{"compound": "α-K₂CO₃", "method": "hybrid DFT (HSE06)", "theoretical least direct gap [eV]": 5.23}
{"compound": "Y₂CaO₄", "space_group": "Cmce", "method": "hybrid DFT (HSE06)", "theoretical least direct gap [eV]": 4.47, "theoretical band gap with spin-orbit coupling [eV]": 4.47, "density [g/cm³]": 4.28, "energy above competing phases [meV/atom]": 263}
{"compound": "RbNa2P", "space_group": "Pmmn", "method": "hybrid DFT (HSE06)", "theoretical least direct gap [eV]": 0.89}
{"compound": "In2SeS", "space_group": "P3m1", "method": "hybrid DFT (HSE06)", "theoretical least direct gap [eV]": 1.97, "theoretical band gap with spin-orbit coupling [eV]": 1.00}
{"compound": "α-Ga₄GeO₈", "method": "hybrid DFT (HSE06)", "theoretical least direct gap [eV]": 4.27}
{"compound": "SnPb₄Te₅", "space_group": "R3̄m", "method": "r2SCANh", "theoretical least direct gap [eV]": 1.13, "density [g/cm³]": 7.69, "energy above competing phases [meV/atom]": 3, "observed": "Pb0.8Sn0.2Te (alloy, Fm-3m): band gap 0.21 eV (300 K, p-type, electrolyte contact, near-surface region, capacitance-voltage extrapolation)"}
{"compound": "ZnB2C8N8", "space_group": "P-3m1", "method": "hybrid DFT (HSE06)", "theoretical least direct gap [eV]": 7.50}
{"compound": "anti-K2NiF4-type Ca₄As₂O", "method": "hybrid DFT (HSE06)", "theoretical least direct gap [eV]": 2.20}
{"compound": "ZrP2O6F2", "space_group": "P-3m1", "method": "HSE06+D3", "theoretical least direct gap [eV]": 6.09, "theoretical band gap with spin-orbit coupling [eV]": 6.09, "density [g/cm³]": 3.17, "energy above competing phases [meV/atom]": -34}
{"compound": "CrAlMgO₄ spinel", "space_group": "Imma", "method": "hybrid DFT (HSE06)", "theoretical least direct gap [eV]": 5.26}
{"compound": "Nb₃Cl₇", "space_group": "Cmce", "method": "hybrid DFT (HSE06)", "theoretical least direct gap [eV]": 1.41}
{"compound": "Ga₂Cu₂Te₃Se", "space_group": "C2", "method": "hybrid DFT (HSE06)", "theoretical least direct gap [eV]": 1.30, "density [g/cm³]": 5.77, "energy above competing phases [meV/atom]": 12}
{"compound": "SbAs₃Te₆", "space_group": "Cm", "method": "HSEsol", "theoretical least direct gap [eV]": 0.69, "density [g/cm³]": 6.31, "energy above competing phases [meV/atom]": 13}
{"compound": "alpha-CaH₂", "method": "hybrid DFT (HSE06)", "theoretical least direct gap [eV]": 4.88}
{"compound": "Al2SnTe", "space_group": "I-42d", "method": "hybrid DFT (HSE06)", "theoretical least direct gap [eV]": 1.73}
{"compound": "Sr₂TeBr₂", "space_group": "R3̄m", "method": "hybrid DFT (HSE06)", "theoretical least direct gap [eV]": 4.03}
{"compound": "ZrBi₁₂O₂₀", "space_group": "I23", "method": "r2SCANh", "theoretical least direct gap [eV]": 3.88, "theoretical band gap with spin-orbit coupling [eV]": 3.15, "density [g/cm³]": 9.01, "energy above competing phases [meV/atom]": 28}
{"compound": "NiIn2GeO6", "space_group": "P21/c", "method": "r2SCAN+U", "theoretical least direct gap [eV]": 2.02}
{"compound": "Ca₃Li₄P₄", "space_group": "Immm", "method": "hybrid DFT (HSE06)", "theoretical least direct gap [eV]": 0.80}
{"compound": "Cd2ZnSe2S", "space_group": "Imm2", "method": "hybrid DFT (HSE06)", "theoretical least direct gap [eV]": 1.76, "theoretical band gap with spin-orbit coupling [eV]": 1.69}
{"compound": "In₄Se₃", "space_group": "Pnnm", "method": "hybrid DFT (HSE06)", "theoretical least direct gap [eV]": 0.62, "theoretical band gap with spin-orbit coupling [eV]": 0.59, "observed": "band gap 0.62 eV (optical measurement), band gap 0.65 eV"}
{"compound": "NaBC₄N₄", "space_group": "Fd3̄m", "method": "hybrid DFT (HSE06)", "theoretical least direct gap [eV]": 8.21}
{"compound": "Li₂GeS₃", "space_group": "Cmc2₁", "method": "hybrid DFT (HSE06)", "theoretical least direct gap [eV]": 3.77}
{"compound": "Pd₂BiLiO₄", "space_group": "P4/nmm", "method": "hybrid DFT (HSE06)", "theoretical least direct gap [eV]": 2.25, "density [g/cm³]": 7.78, "energy above competing phases [meV/atom]": -46}